Computed values

At the vdW-DF level, body-centered cubic sodium shows a bulk modulus B_0 of 9 GPa. As measured, it has a bulk modulus of 6.8 GPa (bcc, 298 K).
According to PBE+U, ordered Rb0.5Li3.5MnO3 (space group C2/m, no. 12) has a magnetization M of 0.00 Bohr magnetons per atom.
At the GFN1-xTB (tight binding) level, Ge3C (space group Pmn21) (remark: without LO-TO splitting) shows an ω_max(Γ) of 506 cm⁻¹.
According to MACE-MPA-0 (machine-learned potential), SrZrRu2Si2 (space group P4mm, no. 99) has a C44 of 36.12 GPa, a ν (Hill average) of 0.287, a longitudinal sound speed in the polycrystalline material of 5.101 km s⁻¹, a speed of sound (shear waves, polycrystal) of 2.787 km s⁻¹ and a θ_D^el of 338.8 K.
According to PET-OMat-S (machine-learned potential), CoPd (space group P63/mmc) has an E_f of 0.09 eV per atom.
According to HSE06@PBE, ferroelectric orthorhombic zirconium dioxide has a calculated band gap E_g of 5.83 eV. In the lab, ZrO2 (phase not stated) shows a band gap of 5.8 eV (indirect).
According to DFT (PBEsol), GeSiCSn (space group Pmm2, no. 25) (under 1.5 GPa pressure) has a longest C–X distance (X = first-shell neighbor) of 1.895 Å and a volume change of -1.510 %.
At the DFT (PBEsol) level, cubic sodium selenoantimonate (space group I-43m, no. 217) ((001) in-plane biaxial strain of -2.4%) shows an E(ε) − E(0) of 3.546 meV per atom and a mean in-plane stress (negative in compression) of -0.914 GPa.
At the DFT (PBE) level, ordered Si0.5Ge0.5 (space group Pmna, no. 53) ([100], [010] shear strain component = +3%) (remark: without LO-TO splitting) shows an ω_max(Γ) of 477 cm⁻¹. As measured, Si0.5Ge0.5 (diamond-type random alloy, Fd-3m) has a highest zone-centre phonon of 490 cm⁻¹ (film, 300 K, Raman scattering).
At the rev-vdW-DF2 level, TiPtSe4 (space group C2/m, no. 12) shows a volume of 21.8 Å³ per atom.
According to PET-OMAD-S (machine-learned potential), ordered Zn0.5Hg0.5Se0.75Te0.25 (space group Pm, no. 6) (uniaxial [100] strain of +2.4%, laterally clamped) has an E(ε) − E(0) of 4.589 meV per atom and a σ (uniaxial, tension positive) of 2.237 GPa.
According to DFT (PBEsol), ordered Hf0.5Ti0.5N (space group Pmmn, no. 59) (under biaxial strain of +3% in the (001) plane, other dimensions fixed) has a calculated band gap E_g of 0.00 eV.